Calculated properties

Compound  Symmetry  System  measured  Functional  Remark  Result
alpha-Al$_2$O$_3$  -  H$_{\mathrm{O}}$, charge -1, H relaxed off the site, like an interstitial beside a vacancy, no free-carrier scattering, 1e20 defects/cm³, averaged over directions  -  PBEsol (partly with r2SCAN force constants) + T-matrix and Boltzmann transport  the same calculation in r2SCAN missed its lab check on dopants that give free carriers  lattice thermal conductivity at 300 K (with only the defect's mass change) 36.1 W/(m K)
tetragonal CuAu  P4/mmm, no. 123  APB on (111), with a shift of 1/2[10-1]  -  r²SCAN  rough  expansion normal to the fault 0.02 Å
Ti$_3$SiC$_2$ MAX phase  -  (11-20) top surface, current along [1-100], single crystal with fully diffuse surfaces  -  r2SCAN + a Boltzmann size-effect model  not checked against measurements; its bulk resistivity comes from a calculation that missed its lab check  thin-film resistivity at 295 K (5 nm thick) 32.6 μΩ cm; thin-film resistivity at 295 K (10 nm thick) 25.3 μΩ cm; thin-film resistivity at 295 K (20 nm thick) 21.2 μΩ cm
the aqueous cleavage of the Si-N bond of Si(NH2)F2-NHSiH3 (a cluster model of silicon nitride) by water  -  3 further explicit waters, in pure water, associative path  -  ωB97M-V/C-PCM//B3LYP-D4  this method missed its lab check; the change with temperature is unreliable; probably overstates the barrier, as another protonated group would leave first; another path, with a much lower barrier, may be taken instead; ωB97M-V's Si-N barriers are far below those from measured etch rates  log10 of the Eyring rate per bond in s⁻¹ (80 °C, in pure water) 3.8; log10 of the Eyring rate per bond in s⁻¹ (160 °C, in pure water) 4.3
(001)-oriented orthorhombic IrSi surface  Pnma, no. 62  outer planes as cut: Si/Si/Ir/Ir at depths of 0.0/0.8/1.7/2.3 Å, axes: 5.6 × 3.3 × 6.3 Å  IrSi (Pnma): work function = 5.08 eV (photoemission in UHV)  r2SCAN+rVV10//rev-vdW-DF2  not checked against measurements  work function 5.01 eV
interstitial O near the a-HfO$_2$/a-In$_3$GaZn$_2$O$_8$ interface  -  1.8 Å into the amorphous In3GaZn2O8 from interface 1, bonded to 1 Hf + 1 O at charge +2, bonded to 1 Hf + 2 Zn at charge -2  -  HSE  one site in one model; a metastable level; the glass itself may hold the carrier; its depth differs with its charge; this method missed its lab check  transition level above valence band of amorphous HfO2 (+1/0) 0.83 eV; transition level below conduction band of amorphous HfO2 (+1/0) 4.72 eV; transition level above valence band of amorphous In3GaZn2O8 (0/-1) 2.02 eV; transition level below conduction band of amorphous In3GaZn2O8 (0/-1) 0.24 eV; transition level above valence band of amorphous HfO2 (0/-1) 2.36 eV; transition level below conduction band of amorphous HfO2 (0/-1) 3.19 eV
clean Mo(110)  -  reaction Mo(NtBu)2(NMe2)2 → C12H29MoN4* + H* (by C-H scission; Mo(NtBu)2(NMe2)2 = bis(tert-butylimido)bis(dimethylamido)molybdenum), 1.54 nm² cell  -  optB88-vdW//r2SCAN+rVV10  r2SCAN+rVV10 missed its lab check on barriers; a lower path may exist  activation barrier (from the adsorbed state) 0.82 eV; transition-state energy (relative to the separated reactants) -3.83 eV
adsorbed CH$_3$Br on Si-terminated tetragonal MoSi$_2$(112)  -  -  -  detailed balance with unit sticking on rev-vdW-DF2  this method missed its lab check on binding energies  log10 of the desorption rate constant in s⁻¹ (200 °C) 10.6; log10 of the desorption rate constant in s⁻¹ (300 °C) 11.2; log10 of the desorption rate constant in s⁻¹ (400 °C) 11.6
otherwise hydrogen-terminated Si(001) 2x1 surface whose outermost substrate layer is Ge  -  reaction SiH2* → Si* + H2(g) (elimination from an adsorbed fragment; the group's H leaves with one of its own H atoms) bridging the two atoms of one dimer (Ge and Ge), 2.36 nm² cell  -  rev-vdW-DF2//r2SCAN+rVV10  not checked against measurements  reaction energy (to the separated products) 1.25 eV; reaction energy (to the adsorbed products, before desorption) 1.22 eV; desorption energy of the gaseous product 0.03 eV
BaCu  P63/mmc  r2SCAN structure  -  LAK + Boltzmann transport with a constant mean free path  not checked against measurements; without dispersion, so weakly bound layers or chains may lie too far apart  transverse orbital magnetoresistance Δρ/ρ (averaged over three axes, with field times mean free path at 100 T nm) 5.1 %; transverse orbital magnetoresistance Δρ/ρ (averaged over three axes, with field times mean free path at 1000 T nm) 94 %; longitudinal orbital magnetoresistance Δρ/ρ (averaged over three axes, with field times mean free path at 100 T nm) 2.2 %; longitudinal orbital magnetoresistance Δρ/ρ (averaged over three axes, with field times mean free path at 1000 T nm) 30 %
free-standing (100) slab of tetragonal (P42/nmc) HfO$_2$ with 8 cation layers  -  indexed on a 3.6 × 3.6 × 5.2 Å cell, with 3 NH3 taken up on each face per 37 Å² cell  -  r2SCAN+rVV10  not checked against measurements  surface stress along the cell's 5.16 Å edge (positive if tensile) -0.86 N/m; surface stress perpendicular to the cell's 5.16 Å edge (positive if tensile) 3.15 N/m; magnitude of the shear surface stress along the cell's 5.16 Å edge 0.34 N/m
Ta single atom + V_S(top) in free-standing 1T-HfS$_2$ monolayer  -  where it lands from above, in a periodic sheet of 47 atoms  -  HSE06+rVV10 on r2SCAN+rVV10 geometries  -  highest filled level relative to the vacuum (on the atom's side) -5.44 eV; lowest empty level relative to the vacuum (on the atom's side) -4.58 eV
CH$_2$CHCH adsorbed on the Al-terminated RuAl(100) surface  -  -  -  rev-vdW-DF2  this method missed its lab check  formation energy (against CH4(g) and H2(g)) 2.93 eV
gaseous HNCO  -  name: isocyanic acid  -  ωB97X-D3(BJ)  -  harmonic wavenumber (mode 1 of 6 in ascending order) 569 cm-1; harmonic wavenumber (mode 2 of 6 in ascending order) 652 cm-1; harmonic wavenumber (mode 3 of 6 in ascending order) 797 cm-1; harmonic wavenumber (mode 4 of 6 in ascending order) 1356 cm-1; harmonic wavenumber (mode 5 of 6 in ascending order) 2352 cm-1; harmonic wavenumber (mode 6 of 6 in ascending order) 3714 cm-1
O-substituted wurtzite Al$_{0.67}$Sc$_{0.33}$N (anion-site fraction 6.25%) with compensating cation vacancies (cation-site fraction 2.08%)  -  stress-free, one quasi-random Al31Sc16N45O3 cell, single domain  -  r2SCAN+rVV10  this method missed its lab check  piezoelectric constant d33 20.5 pm/V; piezoelectric constant d31 -7.2 pm/V; piezoelectric constant d15 -2.5 pm/V; piezoelectric constant d33,f of a clamped film (along c) 11.65 pm/V
OH-terminated α-cristobalite SiO$_2$(101) bearing 4.9 single Si–OH groups per square nanometer  -  N atom (in C8H21HfN2O; bonded to 2 C and Hf; one of 2 alike) of the adsorbed product of the step O-Hf(NEt2)3* + H2O → O-Hf(NEt2)2(OH)* + HNEt2 (earlier: Hf(NEt2)4 binds at O-H and loses NEt2 as HNEt2), coverage 0.61 per nm²  -  PBEsol ΔSCF on r2SCAN+rVV10 geometries  not checked against measurements; the product may have lower forms  core-level N 1s binding-energy shift (relative to N bonded to 2 C and Hf in gaseous Hf(NEt2)4) 0.11 eV
WSi2  I4/mmm  Cl on Si's site  -  GGA-PBEsol  not checked against measurements  formation energy relative to that of Cl's most stable site (extreme W-rich limit, where a native defect costs no energy) 0.00 eV; formation energy relative to that of Cl's most stable site (extreme Si-rich limit, where a native defect costs no energy) 2.23 eV; formation energy relative to that of Cl's most stable site (chemical potentials midway between their two extremes) 0.00 eV
polar orthorhombic (Pca21) Hf0.5Zr0.5O2 with Ge on 3.12% of the cation sites and uncompensated vacancies on 3.12% of the O sites  -  stress-free, one quasi-random Zr16Hf15GeO62 cell, uniform polarization reversal with oxygen crossing the cation planes, through Pbcm  -  r2SCAN+rVV10  this method missed its lab check; real films switch at far lower fields  intrinsic coercive field from the path's steepest slope (forward) 13.3 MV/cm; intrinsic coercive field from the path's steepest slope (backward) 13.5 MV/cm
splitting of a free MoClI molecule into neutral MoCl and I fragments  -  -  -  CCSD(T)//ωB97X-D3(BJ)  not checked against measurements  bond dissociation energy at 0 K 2.63 eV
β-Ga2O3  C2/m  Li migration by the interstitial mechanism, path: the lowest for long-range travel along one line, charge +1  -  r²SCAN  not checked against measurements  migration barrier 0.36 eV; migration volume (positive if pressure raises the barrier) 0.8 Å³; slope of the migration barrier with tensile biaxial strain in the (001) plane -34 meV/%; slope of the migration barrier with tensile strain under uniaxial stress along [100] -18 meV/%
Si(111) with a monolayer of H (one on each outermost Si atom)  -  etch step (*Si)SiH2Cl + HCl(g) → *SiH + SiH2Cl2(g) (HCl breaking the last Si-Si back bond), 1.15 nm² cell  -  transition-state theory on r2SCAN+rVV10  this method missed its lab check on barriers  log10 of the rate of crossing the barrier in s⁻¹ (from the gas at 1 Torr, per free site, 25 °C) -18.4; log10 of the rate of crossing the barrier in s⁻¹ (from the gas at 1 Torr, per free site, 250 °C) -9.5; log10 of the rate of crossing the barrier in s⁻¹ (from the gas at 1 Torr, per free site, 600 °C) -4.6; log10 of the rate constant of crossing the barrier in s⁻¹ (from the adsorbed state, 25 °C) -12.3; log10 of the rate constant of crossing the barrier in s⁻¹ (from the adsorbed state, 250 °C) -2.1
silicon vacancy near the interface between SiO$_2$ and Si(001) in model 3  -  4.8 Å into the Si from interface 2, at a site bonded to 4 Si  -  HSE  one site in one model; a nearby site is lower; a lower state of another sort isn't counted; not converged with the cell's size; this method missed its lab check  effective correlation energy U (charge +1) 0.22 eV
vacancy-compensated Pbcn-HfO$_2$ containing 12.5 at.% Al and 6.25 at.% Ce on a cation basis with 3.12% of its O sites empty  -  stress-free, one quasi-random Hf26Al4Ce2O62 cell  -  r²SCAN  not checked against measurements  energy relative to the polar Pca21 phase 13.6 meV per formula unit
gaseous InCl2(NHtBu)  -  name: (tert-butylamido)dichloroindium  -  ωB97M-V//ωB97X-D3(BJ)  -  In 5s share of the extra electron's orbital in the relaxed anion 36 %; In 5p share of the extra electron's orbital in the relaxed anion 26 %; Cl 3p share of the extra electron's orbital in the relaxed anion 19 %; N 2p share of the extra electron's orbital in the relaxed anion 6 %; share of the extra electron's orbital in the relaxed anion that lies outside the free atoms' occupied shells 6 %; root-mean-square radius of the extra electron's orbital in the relaxed anion 2.1 Å